| Formula | Symmetry | System | Theory | Remark | Result | experiment |
|---|---|---|---|---|---|---|
| RuTlK₂F₆ | Fm3̄m | - | DFT (PBE) | - | density of electronic states g(E) within roughly 0.2 eV on either side of the Fermi level 0.758 states/eV per atom; electron spin polarization in an energy window around E_F -100 %; largest local magnetic moment (spin contribution) 0.838 μB | - |
| Pd2Si | P63/mmc | at 6 GPa | DFT (PBEsol) | - | density of electronic states g(E) within roughly 0.2 eV on either side of the Fermi level 0.440 states/eV per atom | - |
| Ti₂LaCsS₆ | P6̄m2 | pressure: 4.5 GPa | r2SCAN meta-GGA | - | density of electronic states g(E) within roughly 0.2 eV on either side of the Fermi level 0.236 states/eV per atom | - |
| RuZrSi | P6̄2m | (112̄0) in-plane biaxial strain of +1% | r2SCAN meta-GGA | - | density of electronic states g(E) within roughly 0.2 eV on either side of the Fermi level 0.422 states/eV per atom; energy difference ΔE with respect to the unstrained lattice 3.452 meV atom⁻¹; mean in-plane stress σ_∥ (positive = tensile) 3.533 GPa | - |
| Mo₃B | Cmcm | - | DFT (PBEsol) | - | density of electronic states g(E) within roughly 0.2 eV on either side of the Fermi level 0.668 states/eV per atom | - |
| Hf₂NbZrSi₄ | Pmmm | - | DFT (PBEsol) | - | density of electronic states g(E) within roughly 0.2 eV on either side of the Fermi level 0.499 states/eV per atom | - |
| GeSi₂C₂Sn | P3m1 | - | DFT (PBE) | - | density of electronic states g(E) within roughly 0.2 eV on either side of the Fermi level 0.125 states/eV per atom | - |
| Ge₉C | Cm | (010) in-plane biaxial strain of +3% | GFN1-xTB (tight binding) | - | density of electronic states g(E) within roughly 0.2 eV on either side of the Fermi level 0.040 states/eV per atom; energy difference ΔE with respect to the unstrained lattice 16.83 meV atom⁻¹; mean in-plane stress σ_∥ (positive = tensile) 4.017 GPa | - |
| Co₃Ta | Pm3̄m | at the lattice parameters of TaRu₃ | DFT (PBE) | - | density of electronic states g(E) within roughly 0.2 eV on either side of the Fermi level 1.021 states/eV per atom; Fermi-surface average of v_F 1.946 10⁵ m/s; electron spin polarization in an energy window around E_F -91.65 %; Voigt–Reuss–Hill shear modulus 51.91 GPa; E_VRH 128.7 GPa; single-crystal elastic constant C11 118.5 GPa | - |
| manganese aluminum boride MAB phase | - | +1% strain along the [100] axis, no transverse cell relaxation | DFT (PBE) | - | density of electronic states g(E) within roughly 0.2 eV on either side of the Fermi level 0.512 states/eV per atom; electron spin polarization in an energy window around E_F 30.40 %; largest local magnetic moment (spin contribution) 0.419 μB; energy difference ΔE with respect to the unstrained lattice 1.187 meV atom⁻¹; tension-positive uniaxial stress 4.418 GPa | unstrained Mn2AlB2 (Cmmm): ordered moment = 0.71 μB (for Mn, 1.6 K, neutron powder diffraction) |
| AgMo | Cmmm | - | vdW-DF2 | doubtful: it relaxed to a cell whose proportions differ from the given one's by over 8% | density of electronic states g(E) within roughly 0.2 eV on either side of the Fermi level 0.831 states/eV per atom; Fermi-surface average of v_F 4.937 10⁵ m/s | - |
| Mo4Re | C2/m | +1% biaxial strain in the (001) plane | DFT (PBEsol) | - | density of electronic states g(E) within roughly 0.2 eV on either side of the Fermi level 0.834 states/eV per atom; mean in-plane stress σ_∥ (positive = tensile) 4.251 GPa | - |
| hexagonal close-packed potassium | - | - | DFT (PBEsol) | - | density of electronic states g(E) within roughly 0.2 eV on either side of the Fermi level 0.735 states/eV per atom; Fermi-surface average of v_F 7.928 10⁵ m/s; direction-averaged ω_p 4.230 eV; ω_p (basal plane) 4.229 eV; ħω_p,c 4.232 eV; directionally averaged resistivity–mean free path product 21.72 10⁻¹⁶ Ω m² | K (Im-3m): plasma energy = 3.84 eV (300 K, extrapolated from infrared, Drude fit from infrared), plasma energy = 3.9 eV; K (bcc, Im-3m): plasma energy = 3.72 eV (optical) |
| γ-CuTi | P4/nmm | pressure: 4 GPa | DFT-LDA | - | density of electronic states g(E) within roughly 0.2 eV on either side of the Fermi level 0.585 states/eV per atom; Fermi-surface average of v_F 3.952 10⁵ m/s | - |
| GaSrSO₂ | P4/mmm | - | DFT (PBEsol) | - | density of electronic states g(E) within roughly 0.2 eV on either side of the Fermi level 0.943 states/eV per atom | - |
| Sn₂CdCuO₆ | R3 | - | PBE+D3(BJ) | - | density of electronic states g(E) within roughly 0.2 eV on either side of the Fermi level 0.368 states/eV per atom; electron spin polarization in an energy window around E_F -99.09 %; largest local magnetic moment (spin contribution) 0.689 μB | - |
| ThOs2Si2 | I4/mmm | -1.5% uniaxial strain along [001] | TPSS | - | density of electronic states g(E) within roughly 0.2 eV on either side of the Fermi level 0.472 states/eV per atom | - |
| NiCuAl3 | P3m1 | +2.4% shear strain between [1-100] and [0001] | DFT (PBE) | - | density of electronic states g(E) within roughly 0.2 eV on either side of the Fermi level 0.202 states/eV per atom; energy difference ΔE with respect to the unstrained lattice 2.055 meV atom⁻¹; stress in shear 1.953 GPa | - |
| Al₅CuNbTi | P4/mmm | - | DFT (PBEsol) | - | density of electronic states g(E) within roughly 0.2 eV on either side of the Fermi level 0.731 states/eV per atom | - |
| Li2Ta2O3Te3 | R3 | - | DFT (PBE) | - | density of electronic states g(E) within roughly 0.2 eV on either side of the Fermi level 0.434 states/eV per atom | - |
| Ta2Se5 | I4/mmm | - | r2SCAN+rVV10 | - | density of electronic states g(E) within roughly 0.2 eV on either side of the Fermi level 0.476 states/eV per atom | - |
| NiAs-type PtSn | P63/mmc | -1.5% uniaxial strain along [0001] | DFT (PBEsol) | - | density of electronic states g(E) within roughly 0.2 eV on either side of the Fermi level 0.362 states/eV per atom; Fermi-surface average of v_F 10.15 10⁵ m/s; energy difference ΔE with respect to the unstrained lattice 4.011 meV atom⁻¹; tension-positive uniaxial stress -4.188 GPa | - |
| cobalt aluminide (CoAl) | P2₁3 | uniaxial strain ε = -0.5% along [001] | DFT (PBEsol) | - | density of electronic states g(E) within roughly 0.2 eV on either side of the Fermi level 0.772 states/eV per atom; energy difference ΔE with respect to the unstrained lattice 0.246 meV atom⁻¹; tension-positive uniaxial stress -1.299 GPa | - |
| Ti₂Zr₂Si₃Ge | Pm | ε_biax = +2.4% in the (100) plane, all other strains zero | DFT-LDA | - | density of electronic states g(E) within roughly 0.2 eV on either side of the Fermi level 0.360 states/eV per atom; energy difference ΔE with respect to the unstrained lattice 19.46 meV atom⁻¹; mean in-plane stress σ_∥ (positive = tensile) 7.733 GPa | - |